Calculated properties

HSE06@PBE run on zinc-blende InP in F-43m, (110) slab, 8.4 Å thick film finished: IP = 5.63 eV; vs experiment: ionisation energy 5.69 eV ((110) face, photoelectric threshold)
r²SCAN run on o-HfO2 in Pca2_1, (100) slab, 10.5 Å thick film finished: IP = 7.38 eV
LDA run on orthorhombic ordered MoS1.5Se0.5 in Pmn2_1, two-dimensional (2D) nanosheet, 1 monolayer (remark: doubtful) finished: IP = 6.20 eV
SCAN run on orthorhombic tridymite (O2Si) in C222_1, (110) slab, 4.4 Å thick film finished: IP = 8.78 eV; vs experiment: O2Si (amorphous): ionisation energy 9.4 eV
PW91 run on rhombohedral ordered Cd0.5Zn0.5Te in R3m, (11-20) slab, 9.0 Å thick film finished: IP = 5.34 eV
PBEsol run on AgLiCl2 in R-3m, (10-10) surface, 5.4 Å film finished: IP = 6.01 eV
optB88-vdW run on merenskyite (PdTe2), (10-10) slab, 3.5 Å thick film finished: IP = 4.49 eV
PBE0@PBE run on LiNbO3-type LiO3Ta, (11-20) slab, 5.2 Å thick film finished: IP = 7.90 eV
PBE run on beta-HgS, (110) slab, 8.3 Å thick film finished: IP = 5.54 eV; vs experiment: HgS (phase not stated): ionisation energy 5.9 eV (photoelectric threshold)
LDA run on monoclinic ordered Sn0.25Si0.25Ge0.5 in C2/m, (001) slab, H-terminated 14.2 Å slab finished: IP = 4.60 eV
r²SCAN run on rhombohedral ordered In0.5Ga0.5Te in R-3m, (11-20) slab, 4.2 Å thick film finished: IP = 5.36 eV
PBEsol run on B1 NSc, (001) slab, 6.8 Å thick film finished: IP = 3.60 eV